We ran r²SCAN on a neutral carbon-site vacancy in MAX-phase V$_{2}$GeC (C-rich) and found that its E$_{f}$ is 2.1 eV.
We ran r²SCAN on Ba$_{3}$Au$_{3}$Zn in C2/m and found that its net magnetization is 0.0 Bohr magnetons per atom.
When the (133) surface of Y2Ir5B4 in Fmmm is calculated with r²SCAN, the specific surface energy is 2.1 J m⁻².
When Cu$_{2}$ZnGeSe$_{2}$S$_{2}$ in C2 is calculated with HSE06, the calculated VBM–CBM gap is 1.2 eV. Experiment gives Cu2ZnGeSe2S2 (alloy, I-4) a band gap of 1.69 eV (film, external quantum efficiency edge).